{"formula": "perovskite KMgF3", "sg": "Pm-3m", "xc": "revPBE+D3", "electronic dielectric constant": 2.05, "measured": "electronic permittivity = 1.85 (single crystal, infrared reflectivity at room temperature)"}
{"formula": "LaPO4", "sg": "P21/c", "xc": "revPBE", "electronic dielectric constant": 3.50}
{"formula": "LiIO3", "sg": "P6_3, No. 173", "case": "on the r2SCAN structure", "xc": "HSE06", "remark": "on the structure from r²SCAN", "electronic dielectric constant": 3.29, "measured": "electronic permittivity = 3.61 (in the basal plane, measured optical dielectric tensor)"}
{"formula": "BaTe4O9", "sg": "C2/c, No. 15", "xc": "r²SCAN", "electronic dielectric constant": 4.07}
{"formula": "wurtzite CdS", "sg": "P63mc", "xc": "r²SCAN", "electronic dielectric constant": 5.40, "measured": "electronic permittivity = 5.24"}
{"formula": "Mn4Nb2O9", "sg": "P-3c1, No. 165", "xc": "revPBE", "electronic dielectric constant": 6.91}
{"formula": "Bi2ZnB2O7", "sg": "Pba2, No. 32", "xc": "HSE06", "electronic dielectric constant": 4.02}
{"formula": "NdPO4", "sg": "P2_1/c, No. 14", "xc": "LDA", "electronic dielectric constant": 3.59}